DFT results

r²SCAN predicts that Sc3PTe2 (I4/mmm) has an average volume per atom of 24 Å³ per atom.
r2SCAN+SOC predicts that Ta5WN6 (P-6) has an average volume per atom of 11 Å³ per atom.
GGA-PBEsol gives InAl4Sb2P3 (Cm) a G_VRH of 35.26 GPa, an isotropic Young's modulus in the Voigt–Reuss–Hill (VRH) scheme of 90.05 GPa, a highest Γ-point phonon frequency of the simulation cell of 426.5 cm⁻¹, a mixing enthalpy with respect to Cm InAl4Sb5 and Cm InAl4P5 of 43.56 meV per atom, a Poisson's ratio ν_H in the Hill approximation of 0.277 and a H_V (empirical estimate) of 5.324 GPa.
GGA-PBEsol predicts that Li2PbF6 (lithium hexafluoroplumbate) (P-31m) has a G_VRH of 32.38 GPa, an isotropic Young's modulus in the Voigt–Reuss–Hill (VRH) scheme of 81.54 GPa, a c11 of 90.26 GPa, a c12 of 30.95 GPa and a c13 of 42.30 GPa.
DFT-LDA predicts that NaKS (F-43m) has an average volume per atom of 27 Å³ per atom.
optB86b-vdW gives Ru (ruthenium metal) (R-3m) an average volume per atom of 14 Å³ per atom. Experiment gives Ru (P63/mmc) a volume of 13.57 Å³/atom (diffraction).
mBJ predicts that LaPbSbO6 (P312) (remark: doubtful) has an orientationally averaged effective hole mass (harmonic average) of 2.715 m₀.
HSE predicts that IrPdSi2 (Pmn21) (remark: doubtful: it includes the strain energy of another functional's geometry) has a ΔH_f of -0.8 eV per atom.
HSE predicts that TaSnSe2 (P-6m2) (uniaxial strain ∥ [1-100]: -1.5%) (remark: without LO-TO splitting) has an ω_max(Γ) of 293 cm⁻¹.
r²SCAN predicts that YVO4 (yttrium orthovanadate) (I4_1/amd) (-1.5% (001) biaxial strain) has a static relative permittivity of 11. Measurements on unstrained YVO4 (I41/amd) find a static permittivity of 9.9 (polycrystal, microwave dielectric measurement).
r²SCAN gives Ba2LaTaO6 (C2/m) a min. optical phonon freq. at Γ (imag. as negative) of 62.22 cm⁻¹, an average high-frequency dielectric constant of 4.312 and a directionally averaged long-wavelength refractive index of 2.077.
M05 gives K3HCl2 (P-3m1) (+1.5% uniaxial strain along [11-20], other dimensions held) a calculated band-gap energy of 5.5 eV.
r²SCAN gives VW (Cmme) a polycrystalline shear wave velocity of 2.782 km s⁻¹ and an elastic-constant Debye temperature T_D of 378.9 K.
MACE-MPA-0 (machine-learned potential) gives Cu2HgSnS2TeSe (Cm) a B_0 of 49 GPa.
SevenNet-0 (machine-learned potential) predicts that WNi2 (Immm) has a G_VRH of 67.62 GPa, an isotropic Young's modulus in the Voigt–Reuss–Hill (VRH) scheme of 187.7 GPa, a Poisson's ratio ν_H in the Hill approximation of 0.388, a polycrystalline longitudinal sound velocity of 5.264 km s⁻¹, a polycrystalline shear wave velocity of 2.250 km s⁻¹ and an elastic-constant Debye temperature T_D of 326.4 K.
r²SCAN predicts that ZrNi2Si2 (I4/mmm) (ε = +1.5% along [001], all other strain components zero) has a ρ × λ parallel to the c axis of 7.194 10⁻¹⁶ Ω m².
DFT-LDA predicts that RhCu2In (P4/mmm) (uniaxial strain ∥ [001]: -1.2%) has a DOS near E_F (about ±0.2 eV) of 0.254 states/eV per atom, a mean carrier speed at the Fermi energy of 6.493 10⁵ m/s, an E_strain of 0.865 meV per atom and a uniaxial stress σ (positive in tension) of -1.600 GPa.
SevenNet-l3i5 (machine-learned potential) gives K2ScInI4Br2 (P-1) a min. optical phonon freq. at Γ (imag. as negative) of 27.81 cm⁻¹.
r²SCAN predicts that Ta3PdZn2 (P4/mmm) has a volumetric mass density of 13.64 g/cc, an average nearest-neighbor distance of 2.799 Å, an a-axis lattice constant of 2.826 Å, a cell length c of 11.89 Å and an average distance from the Pd site to its 12 nearest neighbors of 2.842 Å.
r²SCAN predicts that OsSi4P4 (P1) (uniaxial strain ∥ [010]: -3%) has an E_strain of 11.26 meV per atom and a uniaxial stress σ (positive in tension) of -7.112 GPa.
PET-MAD-S 1.6 (machine-learned potential) predicts that TiNbMoCu (F-43m) (-1% (001) biaxial strain) has an average volume per atom of 15 Å³ per atom.
DFT-LDA predicts that PbHgSe2 (R3m) has a c13 of 16.43 GPa, a c33 of 38.42 GPa, a c44 of 5.11 GPa and a Poisson's ratio ν_H in the Hill approximation of 0.356.
DFT-LDA predicts that vanadium aluminum carbide MAX phase (-0.5% (10-10) biaxial strain) has a calculated band-gap energy of 0.0 eV. Experimentally, unstrained V2AlC (MAX phase, P63/mmc) has a band gap of 0 eV (a metal, no gap).
rev-vdW-DF2 gives ordered Sn0.5Ge0.2Si0.3 (R3m) (P = 1 GPa) an average volume per atom of 28 Å³ per atom.